DFT results

Crystal  Space group  Case  Method  Remark  Result  observed
monoclinic NbVO$_{4}$  C2/c, monoclinic  -  LAK  -  largest spin moment on one atom 1.792 μB  -
ZnMoF6  C2/m  sheet, 1 layer  DFT-LDA  -  largest spin moment on one atom 1.624 μB  -
Ca2NiO4  Fd-3m  -  WC  -  largest spin moment on one atom 1.944 μB  -
rhombohedral MnHgO$_{3}$  R$\bar{3}$, rhombohedral  -  LDA+U  -  largest spin moment on one atom 2.962 μB  -
DySI  Pmmn  sheet, 2 layers  HSE06+D3(BJ)  not the ground state  largest spin moment on one atom 4.929 μB  -
HfMoSn$_2$Se$_8$  C2/m, no. 12  -  HSE06 hybrid DFT  -  largest spin moment on one atom 1.660 μB  -
HoRu2Ge2  I4/mmm  (100) surface, 4.2 Å film  GGA-PBEsol  -  largest spin moment on one atom 3.582 μB  -
monoclinic ErNaCl$_{4}$(001)  P2/c, monoclinic  6.8 Å film  GGA-PBEsol  -  largest spin moment on one atom 2.815 μB  -
rhombohedral CrInO$_{3}$(10$\bar{1}$1)  R$\bar{3}$, rhombohedral  8.6 Å film  HSE06 hybrid DFT  -  largest spin moment on one atom 2.534 μB  -
rhombohedral Ra$_{2}$AsI  R$\bar{3}$m, rhombohedral  I$_{i}^{0}$ defect, 28-atom cell  r2SCAN meta-GGA  doubtful: differences from other cells or methods may come from unequal k-meshes, smearings or other settings  largest spin moment on one atom 0.610 μB  -
tetragonal MoCs$_{2}$OF$_{5}$(100)  I4mm, tetragonal  6.4 Å film  HSEsol  -  largest spin moment on one atom 0.528 μB  -
γ-Ni$_{2}$SiO$_{4}$  -  -  optB86b-vdW  -  largest spin moment on one atom 1.559 μB  Ni2SiO4 (Pnma): ordered moment = 2.08 μB (for Ni, the larger of two sites' moments, at 2 K, by neutron diffraction, on a powder)
monoclinic NiY$_{2}$F$_{8}$(110)  C2/m, monoclinic  5.5 Å film  r2SCAN meta-GGA  -  largest spin moment on one atom 1.748 μB  -
TaMnTe2  -  neutral Te vacancy (4-fold site) in a sheet, 32-atom cell  HSEsol  -  largest spin moment on one atom 3.558 μB  -
A-site-ordered perovskite Al$_{4}$Mn$_{3}$YO$_{12}$  -  Zn$_{Mn}$ defect, 1 in 6  HSE06 hybrid DFT  not the ground state  largest spin moment on one atom 3.829 μB  -
trigonal CrMo$_{2}$VN$_{4}$  P3m1, trigonal  Ti$_{V}$ defect, 1 in 4  GGA-PBEsol  doubtful  largest spin moment on one atom 1.131 μB  -
kapellasite (H$_{6}$Cu$_{3}$ZnO$_{6}$Cl$_{2}$)  -  -  r²SCAN+rVV10  -  largest spin moment on one atom 0.702 μB  -
HfVSi2O7  C2  -  r²SCAN+D3(BJ)-ATM  -  largest spin moment on one atom 2.398 μB  -
trirutile VTa$_{2}$O$_{6}$  -  -  BEEF-vdW  not the ground state  largest spin moment on one atom 2.387 μB  -
ferropseudobrookite (Ti$_{2}$FeO$_{5}$)  -  -  LDA+U  -  largest spin moment on one atom 3.695 μB  -
Li2BaMnV2O8  P-3  -  vdW-DF2  -  largest spin moment on one atom 4.404 μB  -
monoclinic MnAg$_{2}$F$_{5}$  C2/c, monoclinic  -  MS0  -  largest spin moment on one atom 3.689 μB  -
SrCuO6I  P312  -  r²SCAN+D4  -  largest spin moment on one atom 1.019 μB  -
tetragonal CoC$_{4}$N$_{6}$  P4$_{2}$/mnm, tetragonal  -  r²SCAN+rVV10  -  largest spin moment on one atom 2.652 μB; median energy of the optical transitions 6.820 eV  CoC4N6 (Pnnm): ordered moment = 2.67 μB (for Co, neutron powder diffraction)
perovskite MnGdO$_{3}$(001)  -  10.6 Å film  HSE12  not the ground state  largest spin moment on one atom 6.949 μB  -
TlMnSbI6  P312  (11-20) surface, 15.0 Å film  r²SCAN+rVV10  -  largest spin moment on one atom 4.619 μB  -
monoclinic ZrCuI$_{6}$  C2, monoclinic  -  BEEF-vdW  -  largest spin moment on one atom 0.285 μB  -
cubic AlFeCrHf  F$\bar{4}$3m, cubic  -  r2SCAN meta-GGA  -  largest spin moment on one atom 3.344 μB  -
monoclinic MnKCl$_{3}$(001)  P2$_{1}$/m, monoclinic  8.0 Å film  EV93  not the ground state  largest spin moment on one atom 4.461 μB  -
cubic Al$_{2}$MnV(110)  F$\bar{4}$3m, cubic  4.1 Å film  r2SCAN meta-GGA  doubtful  largest spin moment on one atom 3.872 μB  -
rhombohedral GaCr$_{3}$Mg$_{2}$S$_{8}$  R$\bar{3}$m, rhombohedral  -  GGA-PBEsol  not the ground state  largest spin moment on one atom 2.766 μB  -
rhombohedral VZnLa$_{2}$O$_{6}$(11$\bar{2}$0)  R$\bar{3}$, rhombohedral  5.6 Å film  GGA-PBEsol  doubtful: the result may have an error that comes from the set-up or the analysis  largest spin moment on one atom 0.703 μB  -